Simulation summary

When the (111) surface of Cs2HfCl6 (space group Fm-3m) (11.9 Å film) is calculated with HSE06@PBE, the electron affinity is 1.95 eV.

When the neutral point defect V_Mo in W2MoN3 (space group R32) (24-atom cell) is calculated with PBEsol, the density of states within about 0.4 eV of the Fermi level is 0.420 states/eV per atom.

When La2WO6 (space group I-42m) is calculated with PET-MAD-S 1.6 (machine-learned potential), the volume is 16.6 Å³ per atom. Experimentally, La2WO6 (Pmn21) has a volume of 15.04 Å³/atom (298 K, diffraction).

When Zn2CdMg3O6 (space group P3m1) is calculated with r²SCAN+D3(BJ), the calculated widest gap near the Fermi level is 1.162 eV and the calculated gap between filled and empty levels is 1.162 eV.

We ran r2SCAN on MoAsF (space group R3m) (remark: doubtful) and found that its hole mass (harmonic mean over directions) is 1.630 m_e.

We ran PBEsol on the (010) surface of GaAuO3 (space group Cc) (18.8 Å film) and found that its electron affinity is 4.98 eV.

When Hf3ZrS8 (space group P2/m) is calculated with PBE+D3(BJ), the lattice constant a is 6.256 Å, the lattice constant b is 3.613 Å, the lattice constant c is 11.49 Å, the density is 5.645 g/cm³, the mean distance to the nearest neighbour is 2.542 Å and the β of the conventional cell is 90.01 °.

When the point defect Cl_S in a sheet of GeS (1 in 16) is calculated with HSE03 (remark: doubtful), the net spin moment of the cell is 1 μB.

When the (11-20) surface of VNbN2 (space group P-6m2) (5.7 Å film) is calculated with PBEsol, the surface energy is 2.77 J/m².

We ran PBE+D4 on the point defect Br_S (next to 3 Sb) in a sheet of Bi2Sb2S3Te3 (1 in 6) (remark: doubtful) and found that its work function is 4.41 eV.

We ran PBEsol on the (0001) surface of alpha-quartz SiO2 (7.3 Å film) and found that its calculated smallest direct gap is 3.608 eV. Measurements on bulk SiO2 (P42/mnm) find an optical gap of 8.75 eV (single crystal, 290 K, optical absorption threshold).

We ran HSE06 on the (010) surface of BaSbCl (space group Cc) (5.3 Å film) (remark: doubtful: the cells may differ in a second way, such as a distortion that only some of them made, so their differences needn't come from the stated change) and found that its electron affinity is 3.84 eV.